Task: estimate the r2SCAN, from the Fermi surface result for PtTe [R-3m, no. 166].
Answer: mean plasma frequency 4.82 eV

Q: What does r2SCAN+rVV10 give for CsSiPTe [C2/m, no. 12]?
A: The mass per unit volume is 3.78 g/cm^3 and the cohesion energy is 3.45 eV per atom.

Task: estimate the DFT-HSE06 result for CsGaOBr2 [Pnma, no. 62].
Answer: theoretical minimum vertical gap between the valence and conduction bands 5.02 eV

Task: estimate the a learned potential, harmonic, on a structure that the potential relaxed and DFT didn't result for CaAl [Pm-3m, no. 221].
Answer: lowest Γ-point optical phonon frequency from a machine-learned potential (negative if imaginary) 235 cm-1, ML-potential frequency of the top Gamma-point phonon excluding the LO shift 235 cm-1, lowest vibrational wavenumber among modes that double the unit cell (machine-learned force field, negative when imaginary) 44 cm-1, largest imaginary phonon frequency from a machine-learning potential (given as negative, 0 if none) 0 cm-1, maximum phonon frequency (machine-learning potential) 250 cm-1 and mean phonon frequency ⟨ω⟩ (MLIP) 168 cm-1

Q: What does r2SCAN+rVV10 give for TaNbSe2S4 [P2_1/m, no. 11]?
A: The formation energy from the elements is -0.9 eV per atom.

Task: estimate the r2SCAN+D4 result for GeSb2Te4 [R3m].
Answer: net magnetic moment μ 0.0 Bohr magnetons per atom

Experimentally, KClO3 (P21/m) has a band gap of 8.0 eV (reflection and photoemission yield spectra) and a density of 2.34 g/cm³ (monoclinic).
Task: estimate the DFT-HSE06 result for chlorate of potash phase I.
Answer: theoretical minimum vertical gap between the valence and conduction bands 7.36 eV, mass per unit volume 2.24 g/cm^3 and energy relative to competing phases 145 meV atom⁻¹

Q: What does DFT-PBEsol give for Li2SrGe2 [I4/mmm, no. 139]?
A: The net magnetic moment μ is 0.0 Bohr magnetons per atom.

Q: What does r2SCAN+rVV10 give for Rb3Ca2Cl7 [I4/mmm, no. 139]?
A: The mass per unit volume is 2.57 g/cm^3, the energy relative to competing phases is 21 meV atom⁻¹ and the cohesion energy is 3.91 eV per atom.

Task: estimate the DFT-r2SCAN result for HfTaB4 [P6/mmm, no. 191].
Answer: mass per unit volume 11.78 g/cm^3, energy relative to competing phases 21 meV atom⁻¹, cohesion energy 7.40 eV per atom and DOS at EF 0.20 per eV per atom

Q: What does r2SCAN+rVV10 give for Hg3SnF6 [P-1]?
A: The mean atomic volume is 17 A^3/atom.

Q: What does r2SCAN+U give for tungsten(VI) oxide [P6mm, no. 183]?
A: The net magnetic moment μ is 0.0 Bohr magnetons per atom.

Q: What does DFT-r2SCAN give for HoAl3SiC4 [P3m1] (remark: 4f moments left out)?
A: The net magnetic moment μ is 0.0 Bohr magnetons per atom.

Task: estimate the DFT-r2SCAN result for CsLiPbS2 [I-4m2, no. 119].
Answer: formation energy from the elements -1.0 eV per atom

Q: What does DFT-r2SCAN give for Cs2AgCl [P4/mmm]?
A: The low-frequency dielectric constant is 9.

Experiment gives Cu2GeS3 (Cc) a band gap of 1.59 eV (exciton photoluminescence).
Q: What does DFT-HSE06 give for monoclinic copper germanium sulfide?
A: The theoretical band gap Eg is 1.4 eV.

Q: What does DFT-r2SCAN give for LiTi3Ir2Ga3 [P-62m, no. 189]?
A: The mean atomic volume is 15 A^3/atom.

Task: estimate the DFT-r2SCAN result for BaPb(BO3)2 [R-3, no. 148].
Answer: net magnetic moment μ 0.0 Bohr magnetons per atom

Q: What does r2SCAN+D4 give for GeAsS [C2/m, no. 12]?
A: The theoretical Kane energy EP of the lowest direct interband transition is 1.41 eV.

Task: estimate the the Bethe-Salpeter equation (on r2SCAN's bands) result for CsRbLi2Cl4 [P4mm, no. 99].
Answer: Bethe-Salpeter binding energy Eb of the first singlet exciton 1.037 eV, energy of the first bright exciton relative to the lowest singlet exciton 0.000 meV, E(first non-dark singlet) − E(S1) 0.000 meV, total oscillator strength per unit volume of the lowest-energy bright exciton 4.91 per nm³, polarization-maximized oscillator strength of the lowest bright excitonic transition 7.4 per nm³ and E(S1) − E(T1) 220.5 meV

Q: What does DFT-r2SCAN give for NbSe4 [Pccm]?
A: The transparency bandwidth above the lowest plasmon energy is 1.05 eV, the hyperbolic bandwidth is 0.81 eV, the CIELAB chroma is 8, the perceptual lightness L* is 57, the CIELAB red–green component is -7 and the colour coordinate b* is 3.

Q: What does r2SCAN+rVV10, from the optical spectrum give for ScPtZn [Pnma, no. 62]?
A: The ωp,intra is 4.00 eV.

Q: What does DFT-r2SCAN give for Cs3GaWO6 [Cmc2_1, no. 36]?
A: The net magnetic moment μ is 0.0 Bohr magnetons per atom.

Q: What does r2SCAN+rVV10 give for lead(II) ferrocyanide [P-3, no. 147]?
A: The mean atomic volume is 15 A^3/atom.